Computed values

Experimentally, unstrained LaF3 (P-3c1) has a band gap of 10.0 eV (approximate). WC gives lanthanum(III) fluoride (space group Pnma) (uniaxial strain ε = +1% along [100]) a computed smallest valence-to-conduction band gap at the same k-point of 6.255 eV.

In experiments on C (Fd-3m), the smallest direct gap is 7.06 eV (extrapolated to 0 K, by spectroscopic ellipsometry, on type IIa diamond, or 7.14 eV by another analysis of the spectra). PBEsol gives hexagonal diamond (carbon) a computed smallest valence-to-conduction band gap at the same k-point of 4.958 eV.

HSE06@PBE predicts that cubic rubidium germanium triiodide (pressure: 1.5 GPa) has a computed smallest valence-to-conduction band gap at the same k-point of 0.853 eV.

LDA gives Br5Cs3Zn (space group I4/mcm) (-4.5% biaxial strain parallel to (001)) a computed smallest valence-to-conduction band gap at the same k-point of 3.485 eV.

PBE predicts that K2Si4O9 (space group P-1) (-0.8% uniaxial strain along [100]) has a computed smallest valence-to-conduction band gap at the same k-point of 4.799 eV.

HSE06@PBE predicts that BiSbSeTe2 (space group R3m) (remark: doubtful: the gap is so narrow that the bands may be crossed or inverted) has a computed smallest valence-to-conduction band gap at the same k-point of 0.029 eV.

HSE03 gives anhydrous beryllium sulfate (space group F-43m) a computed smallest valence-to-conduction band gap at the same k-point of 7.624 eV.

HSE06 predicts that GeO2Zn (space group Pmma) has a computed smallest valence-to-conduction band gap at the same k-point of 0.981 eV.

PBEsol gives a sheet of diantimony trisulfide (biaxially strained in plane by +1.6%) a computed smallest valence-to-conduction band gap at the same k-point of 1.310 eV.

Measurements on In2S3 (β, I41/amd) find a smallest direct gap of 2.03 eV (300 K, optical). r2SCAN predicts that γ-diindium trisulfide (space group P-3m1) has a computed smallest valence-to-conduction band gap at the same k-point of 1.416 eV.

PBE gives a sheet of Bi2S3 (+2.4% biaxial strain in its plane) a computed smallest valence-to-conduction band gap at the same k-point of 1.376 eV.

r²SCAN+SOC gives HgTe2Zn (space group R3m) (remark: doubtful: the gap is so narrow that the bands may be crossed or inverted) a computed smallest valence-to-conduction band gap at the same k-point of 0.131 eV.